formula, space group, system, functional, cell volume per atom [A^3/atom], measured
SnZnAg₂S₂Te₂, #42, -, DFT-r2SCAN, 27, -
In, #166, -, BLYP, 40, In (I4/mmm): volume 26.14 Å³/atom (diffraction)
In₃Zn₃Pt₂PdZr₃, #44, 5 GPa, PET-OMAD-S (machine-learned potential), 17, -
Mn4GaAl, Cmmm, -, DFT-r2SCAN, 11, -
zinc hafnium nitride (ZnHfN₂), #122, -, PET-MAD-S 1.6 (machine-learned potential), 13, -
Ta-W-Mo compound Ta₂W₂Mo, #107, uniaxial strain ∥ [100]: +3%, DFT-PBEsol, 16, -
Ti-Mo compound Ti₃Mo₂, #166, -, MACE-MPA-0 (machine-learned potential), 16, -
γ-H4NBr, P4/nmm, -, DFT (LDA), 10, volume 11.70 Å³/atom (diffraction)
palladium nickel indium antimonide (PdNi₂InSb), #156, 2.5 GPa, r²SCAN+rVV10, 16, -
Ba-In-Ga compound Ba₂InGa₃, #8, -, HSEsol, 26, -
Ba-Ir-Co compound BaIr₂Co, #160, -, DFT-PBEsol, 22, -
Rb₆Fr₂Te₃Se, #42, -, PET-MAD-S 1.6 (machine-learned potential), 52, -
HgMgGe₂As₄, #82, -, optPBE-vdW, 26, -
CdSbP, #5, uniaxial strain ∥ [100]: +1%, DFT-PBEsol, 26, -
Be, #194, -, revTPSS, 8, volume 8.11 Å³/atom (diffraction)
wurtzite-derived Mg₂SbN₃, #36, uniaxial strain ∥ [001]: -0.8%, DFT-r2SCAN, 13, -